{"compound": "V2S5 (vanadium pentasulfide)", "space_group": "P21/m", "method": "r2SCAN+D3(BJ)", "lattice constant a [Å]": 7.501, "lattice constant b [Å]": 4.464, "lattice constant c [Å]": 8.379, "density [g/cm³]": 3.106, "mean distance to the nearest neighbour [Å]": 2.151, "β of the conventional cell [°]": 91.94, "measured": "V2S5 (phase not stated): density 3 g/cm³ (specific gravity)"}
{"compound": "Hf6Co4Cu5Au", "space_group": "Amm2", "system": "at 8 GPa", "method": "r2SCAN", "lattice constant a [Å]": 6.260, "lattice constant b [Å]": 11.49, "lattice constant c [Å]": 6.571, "density [g/cm³]": 12.80, "mean distance to the nearest neighbour [Å]": 2.523, "shortest distance from Cu to its first shell of neighbours [Å]": 2.524}
{"compound": "Ni3VTi2", "space_group": "R-3m", "system": "uniaxial [1-100] strain of +1%", "method": "r2SCAN", "lattice constant a [Å]": 4.858, "lattice constant c [Å]": 11.47, "density [g/cm³]": 6.898, "mean distance to the nearest neighbour [Å]": 2.486, "shortest distance from Ni to its first shell of neighbours [Å]": 2.368, "longest distance from Ni to its first shell of neighbours [Å]": 2.429}
{"compound": "FeP4 (iron tetraphosphide)", "space_group": "C2221", "method": "HSE06", "lattice constant a [Å]": 4.973, "lattice constant b [Å]": 10.17, "lattice constant c [Å]": 5.510, "density [g/cm³]": 4.286, "mean distance to the nearest neighbour [Å]": 2.169, "measured": "a = 5.005, b = 10.213, c = 5.53 Å (diffraction, on the paper's own axes), density 4.22 g/cm³ (orthorhombic high-pressure (p), 298 K, X-ray density)"}
{"compound": "Cu2RuO5", "space_group": "I4mm", "system": "(001) biaxial strain, ε = -2.4%", "method": "rev-vdW-DF2", "lattice constant a [Å]": 5.294, "density [g/cm³]": 3.897, "mean distance to the nearest neighbour [Å]": 1.841, "shortest distance from Cu to its first shell of neighbours [Å]": 1.896, "longest distance from Cu to its first shell of neighbours [Å]": 1.897, "strain normal to the (001) plane [%]": 3.329}
{"compound": "Pb6SSeTe4", "space_group": "Cm", "system": "-2% biaxial strain in the (100) plane", "method": "HSE06", "lattice constant a [Å]": 19.78, "lattice constant b [Å]": 4.409, "lattice constant c [Å]": 8.908, "density [g/cm³]": 8.185, "mean distance to the nearest neighbour [Å]": 3.051, "shortest distance from Se to its first shell of neighbours [Å]": 2.964}
{"compound": "Al4Cu3CoTa4", "space_group": "Amm2", "system": "under 15 GPa", "method": "r2SCAN", "lattice constant a [Å]": 7.840, "lattice constant b [Å]": 4.897, "lattice constant c [Å]": 8.292, "density [g/cm³]": 11.28, "mean distance to the nearest neighbour [Å]": 2.485, "shortest distance from Co to its first shell of neighbours [Å]": 2.329}
{"compound": "cubic FeBaO3", "space_group": "Pm-3m", "method": "r2SCAN", "lattice constant a [Å]": 3.941, "density [g/cm³]": 6.542, "mean distance to the nearest neighbour [Å]": 2.134, "shortest distance from O to its first shell of neighbours [Å]": 1.971, "longest distance from O to its first shell of neighbours [Å]": 1.971, "measured": "a = 3.97 Å (cubic perovskite, powder); FeBaO3 (perovskite type): density 6.303 g/cm³ (X-ray cell volume)"}
{"compound": "Na2SeO4 (sodium selenate)", "space_group": "Cmcm", "system": "uniaxial [010] strain of +1.5%", "method": "r2SCAN", "lattice constant a [Å]": 5.880, "lattice constant b [Å]": 9.331, "lattice constant c [Å]": 7.024, "density [g/cm³]": 3.256, "mean distance to the nearest neighbour [Å]": 1.841, "shortest distance from O to its first shell of neighbours [Å]": 1.644, "measured": "unstrained Na2SeO4 (orthorhombic, Fddd): density 3.213 g/cm³ (290.55 K)"}
{"compound": "Ga2In4Te3Se3", "space_group": "P3m1", "method": "HSE06+D3", "lattice constant a [Å]": 4.093, "lattice constant c [Å]": 25.96, "density [g/cm³]": 5.373, "mean distance to the nearest neighbour [Å]": 2.658, "shortest distance from In to its first shell of neighbours [Å]": 2.613, "longest distance from In to its first shell of neighbours [Å]": 2.792}
{"compound": "ZrHf2Cu6As6", "space_group": "P-31m", "method": "r2SCAN", "lattice constant a [Å]": 6.810, "lattice constant c [Å]": 6.344, "density [g/cm³]": 8.337, "mean distance to the nearest neighbour [Å]": 2.465}
{"compound": "Co6N", "space_group": "P-31m", "system": "ferromagnetic", "method": "PBEsol", "lattice constant a [Å]": 4.367, "lattice constant c [Å]": 4.146, "density [g/cm³]": 8.915, "mean distance to the nearest neighbour [Å]": 1.840}
{"compound": "Bi2Cr2Ra", "space_group": "I4/mmm", "system": "(110) biaxial strain, ε = -1%", "method": "PBEsol", "lattice constant a [Å]": 4.719, "lattice constant c [Å]": 12.50, "density [g/cm³]": 8.924, "mean distance to the nearest neighbour [Å]": 2.951, "shortest distance from Bi to its first shell of neighbours [Å]": 2.762, "longest distance from Bi to its first shell of neighbours [Å]": 2.762}
{"compound": "TaSrNO2", "space_group": "Pmc21", "system": "uniaxial [010] strain of +2%", "method": "HSE06", "lattice constant a [Å]": 3.944, "lattice constant b [Å]": 5.882, "lattice constant c [Å]": 5.760, "density [g/cm³]": 7.818, "mean distance to the nearest neighbour [Å]": 2.089, "shortest distance from Ta to its first shell of neighbours [Å]": 1.884}
{"compound": "PdCo5", "space_group": "P-3m1", "method": "PBEsol", "lattice constant a [Å]": 2.530, "lattice constant c [Å]": 12.20, "density [g/cm³]": 9.849, "mean distance to the nearest neighbour [Å]": 2.446}
{"compound": "Al2IrCoBe8", "space_group": "P-4m2", "system": "under 6 GPa", "method": "HSE06", "lattice constant a [Å]": 4.202, "lattice constant c [Å]": 11.88, "density [g/cm³]": 5.975, "mean distance to the nearest neighbour [Å]": 2.199, "shortest distance from Ir to its first shell of neighbours [Å]": 2.462, "longest distance from Ir to its first shell of neighbours [Å]": 2.606}
{"compound": "BiNiBa4O8", "space_group": "Cmmm", "system": "uniaxial [001] strain of +4.5%", "method": "r2SCAN", "lattice constant a [Å]": 5.762, "lattice constant b [Å]": 13.15, "lattice constant c [Å]": 6.062, "density [g/cm³]": 6.834, "mean distance to the nearest neighbour [Å]": 2.206, "shortest distance from O to its first shell of neighbours [Å]": 1.946}
{"compound": "Ca2Au4GaGe3", "space_group": "P-4m2", "system": "at 2 GPa", "method": "r2SCAN", "lattice constant a [Å]": 4.281, "lattice constant c [Å]": 10.87, "density [g/cm³]": 9.637, "mean distance to the nearest neighbour [Å]": 2.678, "shortest distance from Au to its first shell of neighbours [Å]": 2.470, "longest distance from Au to its first shell of neighbours [Å]": 2.606}
{"compound": "BiFeLaBaO6", "space_group": "Cm", "method": "r2SCAN", "lattice constant a [Å]": 10.06, "lattice constant b [Å]": 5.871, "lattice constant c [Å]": 5.891, "density [g/cm³]": 7.417, "mean distance to the nearest neighbour [Å]": 2.130, "β of the conventional cell [°]": 125.0}
{"compound": "NiPt4Co2Fe", "space_group": "P2/m", "system": "(100) biaxial strain, ε = +0.5%", "method": "PBEsol", "lattice constant a [Å]": 4.508, "lattice constant b [Å]": 2.684, "lattice constant c [Å]": 8.846, "density [g/cm³]": 16.06, "mean distance to the nearest neighbour [Å]": 2.621, "shortest distance from Ni to its first shell of neighbours [Å]": 2.623}
{"compound": "Sn3Pb4S6Se", "space_group": "Cm", "system": "under 4 GPa", "method": "PBEsol", "lattice constant a [Å]": 13.49, "lattice constant b [Å]": 4.063, "lattice constant c [Å]": 12.19, "density [g/cm³]": 7.281, "mean distance to the nearest neighbour [Å]": 2.836, "shortest distance from Sn to its first shell of neighbours [Å]": 2.772}
{"compound": "C4H5N3O5", "space_group": "P-1", "system": "(001) biaxial strain, ε = +1.5%", "method": "HSE06+D3", "lattice constant a [Å]": 6.288, "lattice constant b [Å]": 7.018, "density [g/cm³]": 1.753, "mean distance to the nearest neighbour [Å]": 1.135, "shortest distance from O to its first shell of neighbours [Å]": 0.971, "longest distance from O to its first shell of neighbours [Å]": 1.229, "measured": "C4H5N3O5 (P-1): a = 6.302, b = 6.923, c = 8.233 Å (single crystal, 170 K, single-crystal X-ray diffraction, on the paper's own axes)"}
{"compound": "Tl2SeCl4Br2", "space_group": "I4/mmm", "system": "(001) biaxial strain, ε = -1.5%", "method": "HSE06", "lattice constant a [Å]": 7.094, "lattice constant c [Å]": 10.50, "density [g/cm³]": 4.961, "mean distance to the nearest neighbour [Å]": 2.685, "shortest distance from Se to its first shell of neighbours [Å]": 2.389, "longest distance from Se to its first shell of neighbours [Å]": 2.563}
{"compound": "Sn5Ge4Si3", "space_group": "P3m1", "method": "r2SCAN", "lattice constant a [Å]": 4.211, "lattice constant c [Å]": 21.03, "density [g/cm³]": 4.979, "mean distance to the nearest neighbour [Å]": 2.560}
{"compound": "Cu2AgCl4", "space_group": "P-42m", "system": "under 1 GPa", "method": "r2SCAN", "lattice constant a [Å]": 5.170, "lattice constant c [Å]": 5.902, "density [g/cm³]": 3.966, "mean distance to the nearest neighbour [Å]": 2.308, "shortest distance from Cl to its first shell of neighbours [Å]": 2.272, "longest distance from Cl to its first shell of neighbours [Å]": 2.527}
{"compound": "L12 AgPt3", "method": "r2SCAN", "lattice constant a [Å]": 3.972, "density [g/cm³]": 18.37, "mean distance to the nearest neighbour [Å]": 2.809, "measured": "a = 3.9 Å (AuCu3 I type (L1_2))"}
{"compound": "Ta3TiB4", "space_group": "Pmm2", "method": "r2SCAN", "lattice constant a [Å]": 3.127, "lattice constant b [Å]": 3.270, "lattice constant c [Å]": 8.663, "density [g/cm³]": 11.88, "mean distance to the nearest neighbour [Å]": 2.126, "shortest distance from Ta to its first shell of neighbours [Å]": 2.385}
{"compound": "C18H4I4N4S4", "space_group": "P-1", "system": "under 6 GPa", "method": "r2SCAN+rVV10", "lattice constant a [Å]": 6.180, "lattice constant b [Å]": 7.179, "lattice constant c [Å]": 10.30, "density [g/cm³]": 3.530, "mean distance to the nearest neighbour [Å]": 1.408, "shortest distance from N to its first shell of neighbours [Å]": 1.300}
{"compound": "In2Ga4AlSb7", "space_group": "R3m", "method": "r2SCAN", "lattice constant a [Å]": 4.430, "lattice constant c [Å]": 76.00, "density [g/cm³]": 5.353, "mean distance to the nearest neighbour [Å]": 2.681, "shortest distance from In to its first shell of neighbours [Å]": 2.770, "longest distance from In to its first shell of neighbours [Å]": 2.832}
{"compound": "ZrGdSb", "space_group": "I4/mmm", "method": "PBEsol", "lattice constant a [Å]": 4.236, "lattice constant c [Å]": 16.63, "density [g/cm³]": 8.238, "mean distance to the nearest neighbour [Å]": 3.041, "shortest distance from Sb to its first shell of neighbours [Å]": 3.029, "longest distance from Sb to its first shell of neighbours [Å]": 3.194, "measured": "a = 4.261 Å (powder X-ray diffraction)"}
{"compound": "Pt2SnSSe5", "space_group": "P3m1", "system": "(0001) biaxial strain, ε = +1%", "method": "r2SCAN+D3(BJ)", "lattice constant a [Å]": 3.768, "lattice constant c [Å]": 16.40, "density [g/cm³]": 7.706, "mean distance to the nearest neighbour [Å]": 2.559, "shortest distance from Sn to its first shell of neighbours [Å]": 2.608, "longest distance from Sn to its first shell of neighbours [Å]": 2.694}
{"compound": "GaPd2Ba", "space_group": "R-3m", "system": "(0001) biaxial strain, ε = -1%", "method": "r2SCAN", "lattice constant a [Å]": 4.377, "density [g/cm³]": 7.454, "mean distance to the nearest neighbour [Å]": 2.772, "longest distance from Ba to its first shell of neighbours [Å]": 3.786, "strain normal to the (0001) plane [%]": 0.842}